Q: What does PW91 give for a (111) slab of L12 NbIr₃ (d_slab = 9.1 Å) (remark: doubtful: it includes the strain energy of another functional's geometry)?
A: The surface energy is 2.81 J/m2.

Task: estimate the PBEsol result for a neutral cobalt-site vacancy (next to 6 Co, 1 Ge and 6 Si) in ordered CoGe₀.₂₅Si₀.₇₅ (space group R3) (32-atom supercell, elemental reference states) (remark: doubtful: it includes the strain energy of another functional's geometry).
Answer: formation energy 1.51 eV

Task: estimate the LDA result for a neutral arsenic-site vacancy in cubic GaAs (simulation box of 32 atoms) (remark: doubtful).
Answer: net spin moment of the cell 0.002 μB and largest spin moment on one atom 0.000 μB

Q: What does HSE06@PBE give for a neutral Mo-on-S antisite in MoSSe (space group P-6m2) (under +2% of biaxial strain in the (0001) plane, 24-atom cell) (remark: doubtful: the step to a band edge, which was taken from another method's bands, may not hold here)?
A: The computed widest gap near the Fermi level is 0.629 eV and the computed gap between filled and empty levels is 0.629 eV.
Experimentally, MoSSe (P3m1) has an optical gap of 1.68 eV (film, 1 layer, photoluminescence).

Task: estimate the HSE06@PBE result for WMoSe4 (space group Pmmn).
Answer: computed band gap 1.33 eV
Experiment gives Mo0.5W0.5Se2 (monolayer, P63/mmc) an optical gap of 1.57 eV (monolayer, 300 K, photoluminescence).

Q: What does PBEsol give for the (110) surface of FeNiB (space group Fmmm) (7.1 Å film)?
A: The surface energy is 2.76 J/m2.

Q: What does PBE give for ordered Hf₀.₅Ti₀.₅Si₂ (space group Amm2)?
A: The density of states within about 0.2 eV of the Fermi level is 0.238 states/eV per atom.

Q: What does PBE give for a neutral O interstitial in TaRu3 (space group Pm-3m) (32-atom cell, Ta-rich) (remark: doubtful: it includes the strain energy of another functional's geometry)?
A: The formation energy is -0.71 eV.

Task: estimate the LDA result for a (100) slab of Ta₂NbAl₉ (space group C2/m) (d_slab = 13.6 Å).
Answer: work function 4.52 eV

Task: estimate the WC result for a neutral Se vacancy (site 6 of 7) in SnGa4Se7 (space group Pc) (24-atom cell).
Answer: computed widest gap near the Fermi level 0.399 eV and computed gap between filled and empty levels 0.399 eV
As measured, undoped SnGa4Se7 (Pc) has a band gap of 2.55 eV.

Task: estimate the PBE result for the neutral silicon self-interstitial in CoNi₃Si₈ (space group Cmmm) (24-atom supercell, elemental reference states) (remark: doubtful: it includes the strain energy of another functional's geometry).
Answer: formation energy 4.72 eV

Task: estimate the revPBE+D3 result for a (101̄0) slab of 6H-ZnS (space group P6₃mc) (d_slab = 10.8 Å).
Answer: surface energy 1.19 J/m2

Q: What does PBEsol give for Al₃Co (space group Pm3̄m)?
A: The formation energy is -0.21 eV/atom.
Measurements on Al3Co (phase not stated) find a formation enthalpy of -36.4 kcal/mol, or -0.395 eV/atom (298 K).

Task: estimate the PBE result for Nb₂SbO₇F (space group Amm2).
Answer: mean electron effective mass 0.52 m_e

Task: estimate the PBE result for a sheet of CrRu₂O₆.
Answer: mean distance to the nearest neighbour 1.939 Å, height between the outermost atoms 2.013 Å, lattice constant a 5.117 Å and mean distance from Ru to its 6 nearest neighbours 2.013 Å

Q: What does MACE-MPA-0+D3(BJ) (machine-learned potential) give for ordered Sn₀.₂₅Ge₀.₂₅Si₀.₅O₂ (space group Immm)?
A: The volume is 9.4 Å³/atom.

Task: estimate the LDA result for the (010) surface of Ta2NbN3 (space group Ima2) (13.4 Å film).
Answer: density of states within about 0.2 eV of the Fermi level 0.369 states/eV per atom

Task: estimate the PBEsol result for a (112̄0) slab of ordered Ga₀.₂Al₀.₈P₀.₈As₀.₂ (space group R3m) (d_slab = 7.8 Å) (remark: doubtful: the cell isn't fully relaxed).
Answer: computed band gap 1.20 eV

Task: estimate the PBE result for lithium-site lead in half-Heusler LiZnP (1-in-16 replacement) (remark: doubtful: it includes the strain energy of another functional's geometry).
Answer: substitution energy 4.75 eV

Task: estimate the PBE+D3(BJ) result for a sheet of SrHfTe₆ (space group Amm2) (2-layer).
Answer: density of states within about 0.2 eV of the Fermi level 0.370 states/eV per atom

Q: What does HSEsol give for a sheet of ordered Ga₀.₅Al₀.₅Te (at an in-plane biaxial strain of -0.8%) (remark: doubtful)?
A: The electron affinity is 3.44 eV.

Q: What does PBEsol give for a (010) slab of MoPt₂ (space group Immm) (d_slab = 3.9 Å)?
A: The surface energy is 3.00 J/m2.

Task: estimate the PET-OMat-S (machine-learned potential) result for indium-site tin (site 3 of 4) in ordered InP₀.₇₅As₀.₂₅ (space group R3m) (1-in-16 replacement).
Answer: substitution energy 0.54 eV

Q: What does Buckingham (force field) give for a (112̄0) slab of TiO₂ (space group P6₂22) (d_slab = 6.7 Å)?
A: The surface energy is 0.54 J/m2.
In the lab, TiO2 (rutile, P42/mnm) shows a mean surface energy of 2.2 J/m² (anhydrous surface).

Task: estimate the r2SCAN result for a sheet of ZrTi₂SnTe₈ (space group P2/m) (2-layer).
Answer: work function 5.09 eV

Task: estimate the HSE06 result for Ge₄Bi₃SbSe₁₀ (space group Pm) (remark: doubtful: it includes the strain energy of another functional's geometry).
Answer: energy of mixing from Ge2Sb2Se5 and Ge2Bi2Se5 in the Cm structure 1.981 meV/atom

Q: What does r2SCAN give for TiSe (space group Pnma) (remark: doubtful: it includes the strain energy of another functional's geometry)?
A: The formation energy is -1.26 eV/atom.
Experimentally, TiSe (phase not stated) has a formation enthalpy of -222 kJ/mol (298.15 K, provisional value, uncertainty 42 kJ/mol, phase homogeneity range uncertain, calorimetry).

Task: estimate the r2SCAN+D3(BJ) result for Hf substituting for Zr in ZrTiS3Se (space group P3m1) (1 in 4).
Answer: lattice constant a 3.575 Å, lattice constant c 11.71 Å, mean distance from the doped site to its 6 nearest neighbours 2.521 Å and change in volume per atom -0.271 %

Q: What does r2SCAN give for germanium-site tin in ordered Ge₀.₁₂₅Si₀.₈₇₅ (space group Pm) (1-in-4 replacement) (remark: doubtful: it includes the strain energy of another functional's geometry)?
A: The substitution energy is 0.58 eV.

Task: estimate the r2SCAN result for the neutral nitrogen self-interstitial in ZrNbN₂ (space group P6̄m2) (36-atom supercell, elemental reference states) (remark: doubtful: it includes the strain energy of another functional's geometry).
Answer: formation energy 3.86 eV

Task: estimate the PW91 result for ruthenium-site silver in TiRu₂Al (space group P4/mmm) (25% Ag substitution).
Answer: density of states within about 0.4 eV of the Fermi level 0.376 states/eV per atom

Task: estimate the HSE06 result for hafnium-site tantalum in ordered Hf₀.₅Ti₀.₅O₂ (space group Pmc2₁) (1-in-4 replacement) (remark: doubtful: the run may have ended in a false, metastable or unconverged electronic or spin state).
Answer: computed widest gap near the Fermi level 4.319 eV, computed gap between filled and empty levels 0.000 eV, net spin moment of the cell 0.000 μB and largest spin moment on one atom 0.082 μB
Measurements on Hf0.5Ti0.5O2 (orthorhombic, Pbcn) find an optical gap of 3.42 eV (film, annealed, indirect allowed transition, XPS Hf:Ti 0.38:0.62, optical absorption).